We ran MEAM (force field) on Ti3Pd5 (P4/mmm) (+1.5% biaxial strain in the (001) plane) (remark: without LO-TO splitting) and found that its maximum zone-center phonon frequency (no LO-TO splitting) is 268 1/cm.
When zinc-blende Si0.5Ge0.5 (strained +3.6% in shear between [001] and [110]) is calculated with PET-MAD-S 1.6 (machine-learned potential), the energy difference ΔE with respect to the unstrained lattice is 4.991 meV atom⁻¹ and the shearing stress is 2.087 GPa.
We ran DFT-PBEsol on BaCa2PSb (P4mm) (remark: doubtful) and found that its reciprocal of the direction-averaged inverse hole effective mass is 1.183 mₑ.
When PbSnSe2 (P4/mmm) (+1.6% isotropic strain within the (001) plane) is calculated with DFT-PBEsol, the volume is 28.2 Å^3/atom.
We ran DFT-PBEsol on BaPH (R3m) (remark: doubtful) and found that its εs is 15.9.
We ran DFT-PBEsol on VSn3O8 (Immm) and found that its net spin moment is 0.08 μB per atom.
We ran SevenNet-0 (machine-learned potential) on Ce2Rh (R-3m) (remark: doubtful: it relaxed to a cell whose proportions differ from the given one's by over 8%; without LO-TO splitting) and found that its maximum zone-center phonon frequency (no LO-TO splitting) is 85 1/cm.
When ZrSn2S2Se4 (C2/m) (at 1 GPa) is calculated with r²SCAN+rVV10+SOC, the volume is 24.4 Å^3/atom.
When Si2S3O (C2) is calculated with DFT (r2SCAN), the calculated direct band gap is 3.796 eV.
When Ti2MoAl2 (C2/m) is calculated with r²SCAN+SOC, the N(E) within ~0.2 eV of EF is 0.656 states/eV per atom.
We ran WC on Y2Se3 (yttrium(III) selenide) (C2/m) (+3% biaxial strain in (001), no Poisson relaxation) and found that its calculated VBM–CBM gap is 1.28 eV.
When Ca3ZnN2O (P4/mmm) is calculated with DFT-PBEsol, the c13 is 50.33 GPa, the c33 is 237.9 GPa, the c44 is 38.68 GPa, the Poisson's ratio (Voigt–Reuss–Hill average) is 0.256, the longitudinal wave velocity of the polycrystalline aggregate is 6.816 km/s and the transverse sound velocity vt of the polycrystalline aggregate is 3.902 km/s.
We ran DFT-PBEsol on ScAlO3 (R3c) and found that its reciprocal of the direction-averaged inverse hole effective mass is 1.088 mₑ, its Voigt–Reuss–Hill shear modulus is 103.4 GPa, its E_Hill is 262.6 GPa, its c11 is 383.8 GPa, its c12 is 178.3 GPa and its c13 is 99.64 GPa. Measurements on ScAlO3 (perovskite, Pnma) find a shear modulus of 140 GPa (isotropic aggregate value).
When NbRuIrMo (Pmmm) is calculated with mBEEF, the volume is 14.8 Å^3/atom.
When MgAgI3 (R-3) is calculated with DFT (r2SCAN), the calculated direct band gap is 3.283 eV.
We ran DFT (r2SCAN) on MgCdZnTe3 (R3m) and found that its lowest Γ-point phonon frequency excluding acoustic modes (imaginary reported as negative) is 29.70 1/cm, its average κL at 300 K is 5.344 W/m·K, its κL perpendicular to c at 300 K is 5.772 W/m·K and its average κL at 300 K (isotopically pure) is 5.492 W/m·K.
We ran SevenNet-0 (machine-learned potential) on KLaHf2O6 (P4/mmm) and found that its bulk modulus is 168 GPa.
We ran SevenNet-0 (machine-learned potential) on LaFeGe3 (I4mm) (-2.25% isotropic strain within the (001) plane) (remark: without LO-TO splitting) and found that its maximum zone-center phonon frequency (no LO-TO splitting) is 272 1/cm.
We ran hybrid DFT (HSE06) on BaSrGe (F-43m) (in the unit cell of BaSrSi) and found that its mean nearest-neighbour distance is 3.393 Å and its average distance from the Ge site to its 8 nearest neighbors is 3.393 Å.
When HfZr3H8 (I4/mmm) is calculated with LAK (remark: doubtful: it includes the strain energy of another functional's geometry), the alloy formation enthalpy from the I4/mmm parent compounds ZrH2 and HfH2 is -1.997 meV atom⁻¹.
When MgBi4O8 (P-1) (-2% isotropic strain within the (001) plane) is calculated with GW (G0W0@HSE06), the calculated VBM–CBM gap is 2.61 eV.
When ordered In0.25Ga0.75P (Pm) is calculated with hybrid DFT (HSE06), the calculated direct band gap is 1.833 eV.
When CaLa2Zn (P4/mmm) (+1.6% isotropic strain within the (100) plane) is calculated with PET-OMat-S (machine-learned potential) (remark: without LO-TO splitting), the maximum zone-center phonon frequency (no LO-TO splitting) is 131 1/cm.
We ran DFT-PBEsol on NbTaW4 (Cmmm) (remark: without LO-TO splitting) and found that its maximum zone-center phonon frequency (no LO-TO splitting) is 240 1/cm.
We ran DFT (r2SCAN) on InN (indium nitride) (P-6m2) and found that its N(E) within ~0.2 eV of EF is 0.099 states/eV per atom.
When Ta2Pd (P4/nmm) is calculated with PET-MAD-S 1.6 (machine-learned potential), the c44 is 85.29 GPa, the Poisson's ratio (Voigt–Reuss–Hill average) is 0.362, the longitudinal wave velocity of the polycrystalline aggregate is 3.902 km/s, the transverse sound velocity vt of the polycrystalline aggregate is 1.815 km/s and the Debye temperature ΘD from the average sound velocity is 236.8 K.
We ran r²SCAN+rVV10 on Ca2Nb2O7 (Cmc21) and found that its volume is 12.8 Å^3/atom. Experimentally, Ca2Nb2O7 (Pna21) has a volume of 12.72 Å³/atom (diffraction).
We ran PET-OMAD-S (machine-learned potential) on V2PdN (R3m) and found that its bulk modulus is 216 GPa.
We ran vdW-DF-C09 on IrGa2 (Fm-3m) and found that its lowest Γ-point phonon frequency excluding acoustic modes (imaginary reported as negative) is 165.0 1/cm.
When BaZnAl3 (I4mm) is calculated with DFT (LDA), the volume is 21.4 Å^3/atom.
We ran rSCAN on ordered Cd0.75Hg0.25Te (R3m) (+0.75% uniaxial deformation along [1-100]) and found that its calculated direct band gap is 0.465 eV. Experiment gives Cd0.75Hg0.25Te (alloy, F-43m) an optical gap of 1.15 eV (film, electrodeposited as x = 0.72, annealed at 300 C with Hg loss, optical absorption).
We ran hybrid DFT (HSE06) on MgMnPt4Au2N2 (I4/mmm) (remark: not the ground state) and found that its calculated VBM–CBM gap is 0.00 eV.